Simulation summary

Ga5N2P2As [Imm2] was studied in PBEsol, where its volume equals 16.5 Å³ per atom.

CrGe2F6 [P-1] was studied in rVV10, where its net magnetic moment equals 0.44 μB per atom.

The (100) face of ScFeC2 [P4/nmm] (t_film = 5.0 Å) was studied in r2SCAN+rVV10, where its net magnetic moment equals 0.57 μB per atom.

The (10-10) face of Zr3Ru2NiGa3 [P-62m] (t_film = 18.4 Å) was studied in PBEsol, where its work function equals 4.03 eV.

The (0001) surface of Li2ZnSi [P63/mmc] (8.1 Å film) was studied in r²SCAN, where its surface energy equals 0.42 J/m².

Within optB86b-vdW, a two-dimensional structure of nickel diselenide [P-3m1] (1-layer slab) is found to have an electron affinity of 5.03 eV.

Within PBEsol, an In-for-Ge substitution (InGe) (6-fold site) in SrGe2O5 [C2/c] (1 out of 8) is found to have a net spin moment of the cell of 1 μB and a largest spin moment on one atom of 0.212 μB.

A (10-10) slab of TaW6 (~10 Å thick ({541} of the parent cubic lattice), outermost W replaced by Nb) was studied in EV93, where its density of states within about 0.2 eV of the Fermi level equals 0.707 states/eV per atom.

A Hg-for-In substitution (HgIn) (site 1 of 2) in PtPd12In3 [P4/mmm] (1 out of 6) was studied in PBEsol, where its substitution energy equals 1.22 eV.

A Lu-for-Ba substitution (LuBa) (8-fold site) in tribarium silicate [I4/mcm] (1 out of 12) was studied in LDA (remark: doubtful: the moment doesn't fit the electron count, so bands are partly filled on this k-mesh), where its net spin moment of the cell equals 0.899 μB and its largest spin moment on one atom equals 0.222 μB.

ZrNb2Pt [Ama2] was studied in HSE06, where its calculated band gap equals 0.00 eV.

Ba2UMnS4O2 [I4/mmm] was studied in HSE06, where its largest spin moment on one atom equals 4.430 μB.

The (11-20) face of HgMgTe2 [R3m] (t_film = 6.9 Å) was studied in PBEsol, where its calculated band gap equals 1.28 eV.

Within r²SCAN, Mn substituting for Fe in FeCo5 [P-62m] (1 in 6) is found to have a substitution energy of 0.18 eV.

The (10-10) surface of MgAl2B6 [P6/mmm] (13.6 Å film) was studied in r²SCAN, where its density of states within about 0.2 eV of the Fermi level equals 0.147 states/eV per atom.

An Y-for-Hf substitution (YHf) in Hf2Ge [I4/mcm] (1 out of 16) was studied in r2SCAN+SOC, where its density of states within about 0.4 eV of the Fermi level equals 0.460 states/eV per atom.

Within LDA, Mn2As2Se5S3 [P1] is found to have a net magnetic moment of 0.36 μB per atom.

A Ta-for-Sc substitution (TaSc) in delafossite ScCuO2 [R-3m] (1 out of 7) was studied in DD-PBE0 (remark: doubtful: the moment doesn't fit the electron count, so bands are partly filled on this k-mesh), where its calculated widest gap near the Fermi level equals 2.186 eV, its calculated gap between filled and empty levels equals 0.000 eV, its net spin moment of the cell equals 1.249 μB and its largest spin moment on one atom equals 0.793 μB. When undoped ScCuO2 (3-layer polytype, R-3m) is measured, the optical gap is 3.88 eV (powder, UV-vis absorption spectra).

Within r²SCAN, a neutral Sr monovacancy (VSr) in BaSrPt [P3m1] (27-atom simulation cell) is found to have a density of states within about 0.4 eV of the Fermi level of 0.496 states/eV per atom.

Within PBEsol, a W-for-Hf substitution (WHf) (3-fold site) in Sc2Hf3N4 [P-3m1] (1 out of 12) is found to have a density of states within about 0.4 eV of the Fermi level of 0.295 states/eV per atom.

Within PET-OMAD-S (machine-learned potential), Ca substituting for Mg (next to 2 Ir, 5 La, 4 Mg and 1 Rh) in Mg4La2IrRh [Amm2] (1 in 12) is found to have a substitution energy of 0.37 eV.

Within r²SCAN, a C-for-O substitution (CO) in Ba2YSnO6 [Fm-3m] (doped with 16.7% carbon) is found to have a density of states within about 0.4 eV of the Fermi level of 0.430 states/eV per atom.

Within HSE06, an I-for-Se substitution (ISe) in La2OSeF2 [R-3m] (1 out of 6) (remark: doubtful: a hybrid seldom loses a moment, so this one has probably kept a false state from its start) is found to have a calculated widest gap near the Fermi level of 3.333 eV, a calculated gap between filled and empty levels of 0.000 eV, a net spin moment of the cell of 0.000 μB and a largest spin moment on one atom of 0.000 μB.

A neutral Al monovacancy (VAl) in Zr3Rh2AuAl3 [P-62m] (relative to the pure elements, supercell of 27 atoms) was studied in r2SCAN+SOC (remark: doubtful: it includes the strain energy of another functional's geometry), where its formation energy equals 2.28 eV.